Simulation summary

Ti3Ga in Pmmn, no. 59 | DFT (r2SCAN) | V/N: 16.2 Å³ per atom; vs experiment: Ti3Ga (P63/mmc): volume = 16.54 Å³/atom (diffraction)
Ca2Al2O5 in Fmmm | DFT-PBEsol | isotropic shear modulus μ (Hill approximation): 72.34 GPa | Hill Young's modulus E_H: 185.3 GPa | Hill-averaged Poisson ratio: 0.281 | v_L (polycrystal): 8.245 km s⁻¹ | transverse elastic wave velocity in the polycrystal: 4.553 km s⁻¹ | elastic-constant Debye temperature T_D: 672.7 K
Cu2ZnGeTe4 in I-42m, no. 121, uniaxial strain ∥ [100]: -1.5% | DFT-PBEsol | V/N: 26.5 Å³ per atom
BaSc2HfO6 in R3 | SevenNet-0 (machine-learned potential) | elastic constant C44: 47.46 GPa | highest Gamma-point phonon wavenumber of the calculated cell: 642.5 cm⁻¹ | Hill-averaged Poisson ratio: 0.302 | v_L (polycrystal): 5.800 km s⁻¹ | transverse elastic wave velocity in the polycrystal: 3.091 km s⁻¹ | elastic-constant Debye temperature T_D: 430.0 K
ScBiO3 in R-3, no. 148, P = 2 GPa | hybrid DFT (HSE06) | computed band-gap energy: 3.40 eV
KLaTl2I6 in R3, no. 146 | DFT-PBEsol | lowest zone-center optical phonon frequency (negative if imaginary): 21.05 cm⁻¹ | mean electronic dielectric constant ε_∞: 4.225 | long-wavelength index of refraction (isotropic average): 2.055
La5LuIn2N2 in I4/mmm, no. 139 | r²SCAN+SOC | density of electronic states g(E) within roughly 0.2 eV on either side of the Fermi level: 0.470 states/eV per atom
bromellite (BeO), under +3.6% shear between [11-20] and [0001] | DFT (r2SCAN) | E_strained − E_unstrained: 4.084 meV/atom | τ_shear: 5.270 GPa
Cu2CdSiSe4 in I-42m, no. 121 | LC-ωPBE | V/N: 21.8 Å³ per atom
Al2PSb in R3m, no. 160, P = 4 GPa | WC | computed min. direct gap: 0.506 eV
rhombohedral perovskite KNbO3, uniaxial strain ∥ [11-20]: +3% | DFT (r2SCAN) (remark: without LO-TO splitting) | highest phonon wavenumber at q = 0 (without LO–TO splitting): 614 cm⁻¹; vs experiment: unstrained KNbO3 (R3m): highest zone-centre phonon = 600 cm⁻¹ (A1(TO) frequency)
MgCdZn in Imma, no. 74 | DFT-PBEsol | V/N: 18.8 Å³ per atom
AuNi2Sn in P4/mmm, no. 123 | DFT-PBEsol (remark: without LO-TO splitting) | highest phonon wavenumber at q = 0 (without LO–TO splitting): 218 cm⁻¹
BaSrC4 in P-1, no. 2 | r²SCANh+SOC | computed band-gap energy: 3.29 eV
NiAuAl2 in P3m1, no. 156 | HSE12+SOC | V/N: 14.8 Å³ per atom
TaIrCo in P63/mmc | optB88-vdW | lowest zone-center optical phonon frequency (negative if imaginary): 108.2 cm⁻¹
Fe2Ni2Al in R-3m, no. 166 | PET-OMat-S (machine-learned potential) | elastic constant C44: 50.71 GPa | Hill-averaged Poisson ratio: 0.378 | v_L (polycrystal): 5.651 km s⁻¹ | transverse elastic wave velocity in the polycrystal: 2.501 km s⁻¹ | elastic-constant Debye temperature T_D: 370.6 K
GeSn6C in P3m1, no. 156, +1.2% equibiaxial strain in (0001) | DFT-PBEsol | density of electronic states g(E) within roughly 0.2 eV on either side of the Fermi level: 0.351 states/eV per atom | E_strained − E_unstrained: 2.476 meV/atom | mean in-plane stress (negative in compression): 1.084 GPa
CaScCu2Ge2 in P-3m1 | DFT (LDA) | lowest zone-center optical phonon frequency (negative if imaginary): 51.94 cm⁻¹
LaCu4Zn2 in I4/mmm | DFT-PBEsol | density of electronic states g(E) within roughly 0.2 eV on either side of the Fermi level: 0.416 states/eV per atom | isotropic shear modulus μ (Hill approximation): 43.62 GPa | Hill Young's modulus E_H: 115.1 GPa | elastic constant C11: 180.6 GPa | elastic constant C12: 81.55 GPa | elastic constant C13: 60.00 GPa
Rb4OBr2 in I4/mmm, no. 139 | PET-MAD-S 1.6 (machine-learned potential) | V/N: 36.7 Å³ per atom; vs experiment: volume = 36.52 Å³/atom (diffraction)
CsKBr2 in R-3m, no. 166 | DFT-PBEsol | hole effective mass (harmonic mean over directions): 1.412 m_0 | isotropic shear modulus μ (Hill approximation): 6.63 GPa | Hill Young's modulus E_H: 17.12 GPa | elastic constant C11: 21.40 GPa | elastic constant C12: 7.69 GPa
MgLa2HfO6 in R-3, no. 148 | hybrid DFT (HSE06) | computed band-gap energy: 6.28 eV
Hf2C in P-3m1 | DFT (r2SCAN) | formation enthalpy: -0.76 eV atom⁻¹